Cu2GaAlS4 (I-4) / HSE06 / ΔE_f: -0.86 eV per atom
Tl4GeS4 (Cc) / r2SCAN / ΔE_f: -0.51 eV per atom
BaMg3Si4O12 (C2) / r2SCAN / ΔE_f: -3.04 eV per atom
Li2Ba2CeO5 (C2/m) / HSE06 / ΔE_f: -2.68 eV per atom
AlSI (P21/c) / r2SCAN / ΔE_f: -1.03 eV per atom
thortveitite (Sc2Si2O7) (C2/m), ISPIN = 1 / r2SCAN / ΔE_f: -3.44 eV per atom
NiO (Fm-3m) / r2SCAN+U / ΔE_f: -1.23 eV per atom [observed: formation enthalpy = -58.4 kcal/mol (NaCl type, 298 K)]
Fe5GaGe2 (P2/c) / r2SCAN / ΔE_f: 0.08 eV per atom
Ho3Ni2Si3 (Cmcm) / r2SCAN / ΔE_f: -0.88 eV per atom
ZnIn2SnN4 (I-42m) / r2SCAN / ΔE_f: -0.07 eV per atom
Mg2In (P-62m) / r2SCAN / ΔE_f: -0.13 eV per atom
Ga4SnS7 (Pmn2_1) / r2SCAN / ΔE_f: -0.73 eV per atom
Ba3PdSb2 (Pnma) / r2SCAN / ΔE_f: -1.17 eV per atom
ZnBe2Te3 (Imm2) / r2SCAN / ΔE_f: -0.49 eV per atom
Ba3S4I2 (C2/c) / r2SCAN+rVV10 / ΔE_f: -1.85 eV per atom
Al2Se3 (Cc) / r2SCAN+rVV10 / ΔE_f: -0.99 eV per atom [observed: formation enthalpy = -569 kJ/mol (298 K, thermochemical tables)]